{"formula": "monoclinic HfSi2N4", "sg": "No. 9", "xc": "GGA-PBE", "mean nearest-neighbour (NN) distance of hafnium for a coordination number of 4 [angstrom]": 2.098}
{"formula": "Ti2AlN", "sg": "P63/mmc", "case": "S substituting for N, 1 in 8", "xc": "GGA-PBE", "mean density of states in a window of roughly ±0.4 eV centred on EF [states/eV per atom]": 0.457}
{"formula": "monoclinic Cd4MgO5", "sg": "No. 8", "xc": "SevenNet-0 (machine-learned potential)", "formation energy [eV/atom]": -1.3}
{"formula": "orthorhombic SnSiGe2", "sg": "No. 31", "case": "V_Sn^{0}, supercell size: 32 atoms", "xc": "GGA-PBE", "mean density of states in a window of roughly ±0.4 eV centred on EF [states/eV per atom]": 0.222}
{"formula": "trigonal SnZnAs2", "sg": "No. 156", "xc": "PET-MAD-S 1.6 (machine-learned potential)", "volume per atom [A^3/atom]": 25, "expt.": "SnZnAs2 (I-42d): volume = 25.04 Å³/atom (diffraction)"}
{"formula": "rhombohedral SbNbN2Cl2", "sg": "No. 160", "xc": "PBE+D3(BJ)", "remark": "without LO-TO splitting", "ω_max(Γ) [cm-1]": 593}
{"formula": "monoclinic TiHfO4", "sg": "No. 12", "xc": "SevenNet-l3i5 (machine-learned potential)", "formation energy [eV/atom]": -3.3, "expt.": "TiHfO4 (orthorhombic alpha-PbO2 type, disordered, Pbcn): formation enthalpy = -2034 kJ/mol (powder, 298 K, oxide-melt solution calorimetry with tabulated oxide enthalpies)"}
{"formula": "tetragonal CuPtHf2(110) slab", "sg": "No. 123", "case": "4.7-Å-thick slab", "xc": "optB88-vdW", "remark": "doubtful: it includes the strain energy of another functional's geometry", "surface formation energy [J/m2]": 1.8}
{"formula": "tetragonal Ga4Sb2AsP", "sg": "No. 111", "xc": "PET-OMat-S (machine-learned potential)", "formation energy [eV/atom]": -0.2}
{"formula": "Ge3SSeTe", "sg": "Cm", "case": "(010) surface, 10.0 Å film", "xc": "r²SCAN", "remark": "doubtful: it includes the strain energy of another functional's geometry", "surface formation energy [J/m2]": 0.3}
{"formula": "GaInSSe", "case": "two-dimensional crystal", "xc": "optB86b-vdW", "remark": "doubtful", "electron affinity (EA) [eV]": 4.2}
{"formula": "MgAu", "case": "(110) thin film, around 9 angstroms thick, outermost gold swapped out for silver", "xc": "GGA-PBE", "mean density of states in a window of roughly ±0.2 eV centred on EF [states/eV per atom]": 0.384}
{"formula": "Zn2Ga3AlO8", "sg": "R-3m", "case": "neutral O vacancy (next to 1 Al, 2 Ga and 1 Zn), 28-atom cell, from the pure elements", "xc": "SevenNet-0+D3(BJ) (machine-learned potential)", "energy of formation [eV]": 5.9}
{"formula": "cubic PbCoNb(110) slab", "sg": "No. 216", "case": "10.6-Å-thick slab", "xc": "GGA-PBEsol", "remark": "doubtful: the gap is so narrow that the bands may be crossed or inverted", "calculated electronic band gap [eV]": 0.0}
{"formula": "LiNbO3-type ZnGeO3", "sg": "No. 161", "case": "Bi_Zn, 12.5% Bi substitution", "xc": "GGA-PBEsol", "calculated widest band gap in the vicinity of the Fermi level [eV]": 1.156, "calculated energy gap between occupied and unoccupied states [eV]": 0.000}
{"formula": "GeS", "case": "Sb_S in a sheet, 6.25% Sb substitution", "xc": "DFT-LDA", "remark": "doubtful", "total spin moment per cell [Bohr magnetons]": 0.491, "largest local spin magnetic moment μ_spin [Bohr magnetons]": 0.048}